First-principles data

* Zr3CuPd2Al3 (space group P-62m, #189): SevenNet-0 (machine-learned potential) (remark: doubtful: it relaxed to a cell whose proportions differ from the given one's by over 8%) V/N 17.5 A^3/atom
* CsAuClF2 (space group C2/m, #12): DFT-r2SCAN (remark: doubtful) reciprocal of the direction-averaged inverse hole effective mass 4.268 m0
* Cu2SiS3 (space group Cmc2_1, #36), -1% strain applied along the [100] axis: DFT-r2SCAN lattice constant a 10.80 Å, cell parameter along the b axis 6.378 Å, lattice parameter c 6.052 Å, crystal density 4.005 g/cm³, average nearest-neighbor distance ⟨d_NN⟩ 2.169 Å, minimum first-shell coordination distance d_min of Si 2.095 Å; vs lab value: Cu2SiS3 (high-temperature form, Cmc21): a = 3.684, c = 6.004 Å (298 K, on the paper's own axes); unstrained Cu2SiS3 (high-temperature form, Cmc21): density = 3.81 g/cm³
* Sn3ZrS7Te (space group P3m1, #156): BEEF-vdW (remark: doubtful: it relaxed to a cell whose proportions differ from the given one's by over 8%) V/N 26.4 A^3/atom
* HfPt (space group Pmma): DFT-PBEsol electronic density of states near the Fermi level (within about 0.2 eV) 0.865 states/eV per atom, mean carrier speed at the Fermi energy 4.380 10⁵ m/s
* Ba2Au3Ga (space group Pmm2, #25): OFR2 V/N 27.1 A^3/atom
* Nb2PtPd (space group I4/mmm): DFT-r2SCAN electronic density of states near the Fermi level (within about 0.2 eV) 0.689 states/eV per atom, mean carrier speed at the Fermi energy 5.601 10⁵ m/s, Drude plasma energy ħω_p averaged over directions 6.637 eV, bare in-plane plasma frequency ω_p,ab 6.727 eV, intraband plasma frequency ω_p (E ∥ c) 6.454 eV, product of resistivity and electron mean free path, averaged over directions 7.699 10⁻¹⁶ Ω m²
* RbK2ReO4 (space group I-4, #82): SevenNet-0 (machine-learned potential) V/N 20.8 A^3/atom
* BaPt2Zn4 (space group I4/mmm, #139): mBEEF electronic density of states near the Fermi level (within about 0.2 eV) 0.380 states/eV per atom
* rutile SnO2 (space group P42/mnm), -3% uniaxial strain along [110]: PET-OMAD-S (machine-learned potential) V/N 11.9 A^3/atom; vs lab value: unstrained SnO2 (P42/mnm): volume = 11.97 Å³/atom (diffraction)
* Sn2S2SeTe (space group P3m1, #156): rVV10 V/N 26.7 A^3/atom
* BeAlSiPN2 (space group Cc): DFT-PBEsol electron band mass 0.55 m0
* WMoIrCo (space group Pmmm, #47), -1.2% biaxial strain parallel to (001): DFT-PBEsol calculated band gap 0.00 eV
* Y6AlGaN2 (space group Fm-3m, #225): HISS lowest ω_opt(Γ) (< 0 if imaginary) 50.64 cm⁻¹
* BCT-zinc(II) oxide: DD-r2SCANH calculated direct gap E_g,dir 3.402 eV; vs lab value: ZnO (P63mc): band gap = 3.37 eV (powder, 10 K, photoluminescence)
* ZnSiPSb (space group Cc), -1.5% biaxial strain in the (001) plane: DFT-r2SCAN d_max from Si to its first coordination shell 2.564 Å, lattice strain Δd/d_0 of the (001) planes 1.389 %